Simulation summary

layered LiCoO2 (R-3m) by DFT (PBEsol) => V/N 8 Å³ per atom [measured: volume = 8.06 Å³/atom (diffraction)]
In6SbAs2P3(10-10) surface (P31m), 6.5 Å slab by HSE06 hybrid DFT => EA 4.0 eV
Hg2GeO4 (Fddd), neutral antisite Hg on the Ge sublattice (HgGe), cell size N_atoms = 28 by PBE+D3(BJ) => net μ_spin per cell 2 Bohr magnetons, highest spin magnetic moment among all atomic sites 0.195 Bohr magnetons
Ti3TaSi8 (Cm), neutral C interstitial, 24-atom cell, from the pure elements by revPBE => E_f 2.3 eV
Ta3NbN4O4 (Cm) by vdW-DF-cx (remark: doubtful) => me* 0.92 mₑ
ordered SnS0.5Se1.5 (Pc), two-dimensional structure, 1L by rev-vdW-DF2 (remark: doubtful) => EA 5.4 eV
ordered Ga0.25Al0.75As0.5P0.5 (Pm) by PBE+D3 => formation energy from the elements -0.5 eV per atom
scheelite-type lead tungsten oxide, P replacing O (PO), on 1 of 16 sublattice sites by PBE0 => calculated E_LUMO − E_HOMO 1.839 eV, net μ_spin per cell 1 Bohr magnetons, highest spin magnetic moment among all atomic sites 0.312 Bohr magnetons